Computed values

Task: estimate the HSE06 result for PbCdSn₂Se₄ in P2/m (uniaxial strain ε = +0.75% along [100]).
Answer: calculated band gap 0.0 eV

Q: What does HSE06 give for NbVAl₆ in P4/mmm?
A: The volume is 15 Å³/atom.

Task: estimate the HSEsol result for AgCoSe₂ in I4̄2d.
Answer: calculated band gap 0.0 eV

Q: What does HSE06 give for TaNiP in P6₃/mmc (remark: without LO-TO splitting)?
A: The top zone-centre optical mode is 484 cm⁻¹.

Q: What does GAM give for Ga₅AlP₂As₄ in R3?
A: The volume is 23 Å³/atom.

Task: estimate the r2SCAN result for HfTaCSb in P6̄m2.
Answer: ΔEf -0.6 eV per atom

Q: What does HISS+SOC give for Ga₄AlSb₄As in I4̄m2?
A: The calculated band gap is 1.0 eV.

Q: What does r2SCAN give for Cu₂CdTiSTe₃ in Cm?
A: The CBM effective mass is 0.80 mₑ.

Task: estimate the RPA@r2SCAN result for NaInRuH₆ in P312.
Answer: ΔEf -0.1 eV per atom

Q: What does GFN1-xTB (tight binding) give for B1 titanium monocarbide (+1.5% axial strain along [110] at fixed cross-section)?
A: The lowest zone-center optical phonon frequency (negative if imaginary) is 353.0 cm⁻¹.

Task: estimate the MACE-MPA-0 (machine-learned potential) result for Y₆Pd₂LiZn₃ in I4mm.
Answer: lowest zone-center optical phonon frequency (negative if imaginary) 54.85 cm⁻¹

Task: estimate the PBEsol result for Ca₂ScRuO₆ in Fm3̄m (remark: not the ground state).
Answer: calculated band gap 0.0 eV

Task: estimate the r2SCAN result for MgYAg₂Si₂ in P3̄m1.
Answer: volume 19 Å³/atom

Q: What does WC give for MgHgSi₂P₄ in I4̄ (remark: doubtful: it includes the strain energy of another functional's geometry)?
A: The ΔEf is -0.3 eV per atom.

Q: What does LDA give for Sr5BaO6 in C2/m (remark: doubtful)?
A: The CBM effective mass is 0.50 mₑ.

Q: What does HSE06 give for NbNi₂Ag in P4/mmm?
A: The volume is 14 Å³/atom.

Q: What does r2SCAN give for alpha-boron suboxide (under 4 GPa)?
A: The volume is 7 Å³/atom.
When B6O (R-3m) at ambient pressure is measured, the volume is 7.34 Å³/atom (diffraction).

Task: estimate the PBEsol result for Li₆AsO₅I in F4̄3m.
Answer: volume 12 Å³/atom

Task: estimate the PBEsol result for niobium disilicide in Cmcm (biaxially strained by +1.2% in the (001) plane).
Answer: N(E) within ~0.2 eV of EF 0.425 states/eV per atom, strain energy 3.599 meV per atom and avg. in-plane stress (+ = tension) 3.254 GPa

Q: What does GAM give for BaSr in P6̄m2?
A: The ρ0λ within the basal plane is 47.25 10⁻¹⁶ Ω m² and the ρ0λ along c is 24.52 10⁻¹⁶ Ω m².

Q: What does PET-MAD-S 1.6 (machine-learned potential) give for calcium indate in Fd3̄m?
A: The lowest zone-center optical phonon frequency (negative if imaginary) is 95.51 cm⁻¹, the mean phonon thermal conductivity κph at a temperature of 300 K is 14.12 W/m-K and the average κL at 300 K (isotopically pure) is 14.16 W/m-K.

Task: estimate the HSE06 result for Y4InGa3Se2 in Pm.
Answer: calculated band gap 0.0 eV

Q: What does PBEsol give for Na₂TaBiO₆ in R3 (biaxially strained by -1.6% in the (101̄0) plane)?
A: The strain energy is 4.952 meV per atom and the avg. in-plane stress (+ = tension) is -4.057 GPa.

Task: estimate the HSE06 result for CaAu₂In in Fm3̄m.
Answer: N(E) within ~0.2 eV of EF 0.306 states/eV per atom and ⟨vF⟩ 12.47 10⁵ m/s